Simulation summary

[GGA-PBEsol] MgAuZn2 (I4/mmm): phonon-limited resistivity at 300 K = 7 μΩ cm
[GGA-PBEsol] trigonal Sc3MoSn2N2 (P3m1): phonon-limited resistivity at 300 K = 25 μΩ cm
[GGA-PBEsol] hexagonal YRu2Ga3 (P6/mmm): phonon-limited resistivity at 300 K = 53 μΩ cm
[GGA-PBEsol] orthorhombic NbP (Pnma), on the lattice of WP: phonon-limited resistivity at 300 K = 38 μΩ cm; vs expt.: unstrained NbP (non-centrosymmetric tetragonal, I41md): resistivity = 33 μΩ cm (single crystal, 300 K, electrical transport)
[r2SCAN meta-GGA] IrPdCuAl (F-43m): phonon-limited resistivity at 300 K = 6 μΩ cm
[r2SCAN meta-GGA] orthorhombic Hf3TiC4 (Cmmm): phonon-limited resistivity at 300 K = 15 μΩ cm
[r2SCAN meta-GGA] orthorhombic SrCaAg2 (Amm2): phonon-limited resistivity at 300 K = 14 μΩ cm
[GGA-PBEsol] Co2HfSi2 (I4/mmm), +3% biaxial strain in the (100) plane: phonon-limited resistivity at 300 K = 14 μΩ cm